First-principles data

Formula & Space group & Case & Functional & Result & measured \\
\hline
tetragonal GeS$_{2}$ & I$\bar{4}$2d & uniaxial strain ∥ [001]: -3% & HSE06 & lattice constant a 5.820 Å; lattice constant c 8.740 Å; density 3.068 g/cm³; mean distance to the nearest neighbour 2.224 Å; shortest distance from S to its first shell of neighbours 2.224 Å; longest distance from S to its first shell of neighbours 2.224 Å & unstrained GeS2 (II, I-42d): a = 5.48, c = 9.14 Å; unstrained GeS2 (orthorhombic, Fdd2): density = 2.94 g/cm³ (287 K) \\
trigonal SiBi$_{4}$Se$_{7}$ & P$\bar{3}$m1 & -4.5% isotropic strain within the (0001) plane & r2SCAN+rVV10 & lattice constant a 3.907 Å; lattice constant c 23.77 Å; density 7.485 g/cm³; mean distance to the nearest neighbour 2.803 Å; shortest distance from Si to its first shell of neighbours 2.712 Å; longest distance from Si to its first shell of neighbours 2.712 Å & - \\
trigonal SnHfS$_{2}$Te$_{2}$ & P$\bar{3}$m1 & -1% isotropic strain within the (0001) plane & r2SCAN+D3(BJ) & lattice constant a 3.760 Å; lattice constant c 12.73 Å; density 6.566 g/cm³; mean distance to the nearest neighbour 2.722 Å; shortest distance from Te to its first shell of neighbours 2.842 Å; longest distance from Te to its first shell of neighbours 2.842 Å & - \\
HfCoSi & Pnma & - & r2SCAN & lattice constant a 6.360 Å; lattice constant b 3.811 Å; lattice constant c 7.016 Å; density 10.37 g/cm³; mean distance to the nearest neighbour 2.441 Å; shortest distance from Co to its first shell of neighbours 2.312 Å & - \\
A15 Nb3Al & Pm-3n & - & r2SCAN & lattice constant a 5.184 Å; density 7.286 g/cm³; mean distance to the nearest neighbour 2.669 Å; shortest distance from Nb to its first shell of neighbours 2.592 Å; longest distance from Nb to its first shell of neighbours 3.175 Å & a = 5.18 Å (A15, metastable, argon jet quenched from 1940 C), density = 7.29 g/cm³ \\
Cd2Pb3S3Se2 & R-3m & - & r2SCAN & lattice constant a 4.138 Å; lattice constant c 50.73 Å; density 7.289 g/cm³; mean distance to the nearest neighbour 2.875 Å & - \\
OsRuRh8 & P2/m & -1% biaxial strain in the (100) plane & r2SCAN & lattice constant a 4.677 Å; lattice constant b 2.659 Å; lattice constant c 10.99 Å; density 13.68 g/cm³; mean distance to the nearest neighbour 2.649 Å; shortest distance from Os to its first shell of neighbours 2.643 Å & - \\
Hf2TiIrO8 & C2/m & - & r2SCAN & lattice constant a 9.402 Å; lattice constant b 6.297 Å; lattice constant c 4.702 Å; density 8.652 g/cm³; mean distance to the nearest neighbour 1.991 Å; β of the conventional cell 90.58 ° & - \\
orthorhombic AlYGeO$_{5}$ & Pbam & +4.5% isotropic strain within the (010) plane & r2SCAN & lattice constant a 7.573 Å; lattice constant b 8.087 Å; lattice constant c 5.867 Å; density 4.964 g/cm³; mean distance to the nearest neighbour 1.907 Å; shortest distance from Y to its first shell of neighbours 2.217 Å & - \\
USb & Fm-3m & - & PBEsol & lattice constant a 6.092 Å; density 10.57 g/cm³; mean distance to the nearest neighbour 3.046 Å; shortest distance from U to another atom 3.046 Å & a = 6.203 Å (face-centred cubic), density = 9.98 g/cm³ (NaCl type) \\
GdCu2 & Imma & +1.5% biaxial strain in the (001) plane & PBEsol & lattice constant a 4.343 Å; lattice constant b 6.857 Å; lattice constant c 7.091 Å; density 8.944 g/cm³; mean distance to the nearest neighbour 2.628 Å; shortest distance from Cu to its first shell of neighbours 2.473 Å & GdCu2 (orthorhombic, distorted AlB2-type, Imma): a = 4.32, b = 6.858, c = 7.33 Å (diffraction, on the paper's own axes) \\
tetragonal MgCaRb$_{2}$Sb$_{2}$ & P$\bar{4}$m2 & - & HSE06 & lattice constant a 5.119 Å; lattice constant c 8.597 Å; density 3.530 g/cm³; mean distance to the nearest neighbour 3.324 Å; shortest distance from Mg to its first shell of neighbours 3.064 Å; longest distance from Mg to its first shell of neighbours 3.064 Å & - \\
monoclinic In$_{2}$O$_{3}$ & C2/m & under 4 GPa pressure & r2SCAN & lattice constant a 13.57 Å; lattice constant b 3.288 Å; lattice constant c 8.261 Å; density 7.649 g/cm³; mean distance to the nearest neighbour 2.127 Å; shortest distance from In to its first shell of neighbours 2.069 Å & In2O3 (bixbyite, Ia-3) at ambient pressure: density = 7.12 g/cm³ (theoretical density from X-ray cell) \\
monoclinic Cu$_{7}$Al & P2/m & - & r2SCAN & lattice constant a 4.364 Å; lattice constant b 2.611 Å; lattice constant c 8.480 Å; density 8.277 g/cm³; mean distance to the nearest neighbour 2.531 Å; β of the conventional cell 101.5 ° & - \\
monoclinic Au$_{2}$PtLa & C2/c & uniaxial strain ∥ [100]: +1.6% & r2SCAN & lattice constant a 5.429 Å; lattice constant b 13.71 Å; lattice constant c 5.325 Å; density 13.90 g/cm³; mean distance to the nearest neighbour 2.813 Å; shortest distance from Pt to its first shell of neighbours 2.744 Å & - \\
tetragonal Ni$_{3}$VSe$_{4}$ & P$\bar{4}$2m & +2% isotropic strain within the (001) plane & r2SCAN & lattice constant a 5.417 Å; lattice constant c 5.368 Å; density 5.723 g/cm³; mean distance to the nearest neighbour 2.350 Å; shortest distance from Se to its first shell of neighbours 2.347 Å; longest distance from Se to its first shell of neighbours 2.365 Å & - \\
MgHg2S3 & Cc & -2.4% uniaxial strain along [010] & HSE06 & lattice constant a 7.221 Å; lattice constant b 12.07 Å; lattice constant c 7.245 Å; density 5.861 g/cm³; mean distance to the nearest neighbour 2.482 Å; shortest distance from S to its first shell of neighbours 2.439 Å & - \\
cubic YLiCs$_{2}$I$_{6}$ & Fm$\bar{3}$m & - & HSE06 & lattice constant a 12.03 Å; density 4.287 g/cm³; mean distance to the nearest neighbour 3.254 Å; shortest distance from Y to its first shell of neighbours 3.011 Å; longest distance from Y to its first shell of neighbours 3.011 Å & - \\
orthorhombic MnS & Cmc2$_{1}$ & - & PBEsol & lattice constant a 3.815 Å; lattice constant b 6.419 Å; lattice constant c 6.320 Å; density 3.734 g/cm³; mean distance to the nearest neighbour 2.315 Å & MnS (cubic, Fm-3m): density = 3.99 g/cm³ (theoretical density) \\
monoclinic Sn$_{2}$CuAu$_{2}$Ni$_{3}$ & Pm & - & r2SCAN & lattice constant a 5.410 Å; lattice constant b 4.434 Å; lattice constant c 5.604 Å; density 12.10 g/cm³; mean distance to the nearest neighbour 2.606 Å; β of the conventional cell 117.2 ° & - \\
rhombohedral In$_{3}$AlCd$_{2}$O$_{8}$ & R$\bar{3}$m & - & HSE06 & lattice constant a 6.414 Å; lattice constant c 15.27 Å; density 6.632 g/cm³; mean distance to the nearest neighbour 2.059 Å & - \\
orthorhombic Co$_{2}$Fe$_{3}$Rh$_{2}$Ir & Fmmm & - & PBEsol & lattice constant a 7.158 Å; lattice constant b 7.304 Å; lattice constant c 7.348 Å; density 11.82 g/cm³; mean distance to the nearest neighbour 2.557 Å & - \\
shandite-type In$_{2}$Ni$_{3}$Se$_{2}$ & - & -1% isotropic strain within the (0001) plane & r2SCAN & lattice constant a 5.368 Å; lattice constant c 14.28 Å; density 7.880 g/cm³; mean distance to the nearest neighbour 2.410 Å; shortest distance from Ni to its first shell of neighbours 2.270 Å; longest distance from Ni to its first shell of neighbours 2.270 Å & unstrained In2Ni3Se2 (R-3m): a = 5.416, c = 14.202 Å (powder X-ray diffraction) \\
orthorhombic SnGe$_{3}$Se$_{3}$Te & Amm2 & - & HSE06 & lattice constant a 4.104 Å; lattice constant b 8.221 Å; lattice constant c 11.86 Å; density 5.819 g/cm³; mean distance to the nearest neighbour 2.682 Å; shortest distance from Se to its first shell of neighbours 2.553 Å & - \\